DFT results

- intermetallic Cu3Bi3Sn2 [P4mm, No. 99], fixed Cu3In3Sn2 cell: r²SCAN+rVV10 (remark: doubtful) electronic density of states near the Fermi level (within about 0.2 eV) 0.447 states/eV per atom
- AgGaOS [P3m1]: PBEsol average volume per atom 16.3 Å3/atom
- tin silicide SnSi2 [Imma, No. 74]: PBEsol incompressibility 70 GPa
- B2 SiCo: LDA electronic density of states near the Fermi level (within about 0.2 eV) 0.970 states/eV per atom, spin polarisation in the vicinity of the Fermi level -37.59 %, largest local magnetic moment (spin contribution) 0.301 μB
- In1 Sc1 Se1 Te2 [P2/m, No. 10]: PBEsol lowest q = 0 optical phonon frequency ν_opt (minus sign if imaginary) -49.94 cm^-1
- ordered SnHf0.5Ti0.5O3 [Amm2, No. 38]: r2SCAN E_f -2.63 eV/atom
- intermetallic NiAuSn8 [C222, No. 21], +2% isotropic strain within the (001) plane: LDA electronic density of states near the Fermi level (within about 0.2 eV) 0.429 states/eV per atom, mean in-plane stress σ∥ (positive = tensile) 2.324 GPa
- ordered Si2.5Ge0.5N4 [Pm, No. 6], +4.5% biaxial (001) strain at constant perpendicular cell length: PBE mean nearest-neighbour (NN) spacing 1.789 Å, minimum distance from N to its nearest neighbors 1.751 Å, largest N–ligand distance in the first coordination shell 1.900 Å
- C1 Hf1 N1 Zr1 [R3m, No. 160], -3% isotropic strain within the (0001) plane: PBE electronic density of states near the Fermi level (within about 0.2 eV) 0.240 states/eV per atom, average vF 8.533 10⁵ m/s
- Au1 I1 N1 Sc1 [R3m, No. 160]: r²SCAN+rVV10 average volume per atom 19.0 Å3/atom
- Al2 As1 B1 N4 [Pm, No. 6], -0.75% isotropic strain within the (001) plane: PBE length of lattice vector a 5.149 Å, unit-cell parameter b 2.863 Å, c 5.248 Å, density 4.202 g/cm^3, mean nearest-neighbour (NN) spacing 1.761 Å, minimum distance from N to its nearest neighbors 1.521 Å
- ordered AgCl0.5Br0.5 [Imma, No. 74]: PET-MAD-S 1.6 (machine-learned potential) energy relative to the ordered R-3m structure 2.014 meV per atom
- magnesium zinc oxide MgZn2O3 [Imm2, No. 44], -1.6% isotropic strain within the (001) plane: PBEsol average volume per atom 11.7 Å3/atom
- L12 Pt3Ag: PBE electronic density of states near the Fermi level (within about 0.2 eV) 0.939 states/eV per atom, average vF 4.158 10⁵ m/s
- rock salt zirconium monocarbide: PBEsol density 6.760 g/cm^3, length of lattice vector a 4.664 Å, mean Zr-site bond distance (CN = 6) 2.332 Å; vs measured: density = 6.5 g/cm³, a = 4.7 Å
- intermetallic Fe2CoPd [Pmmm, No. 47]: MACE-MPA-0 (machine-learned potential) incompressibility 152 GPa